We ran DFT-r2SCAN on TiAu2 (I4/mmm) (+1.2% biaxial strain in the (100) plane) and found that its volume is 16.9 Å³/atom. Experiment gives unstrained TiAu2 (I4/mmm) a volume of 16.74 Å³/atom (diffraction).
When orthorhombic Ba4PCl5 (Immm, orthorhombic) is calculated with MACE-MPA-0 (machine-learned potential), the formation energy is -2.28 eV/atom.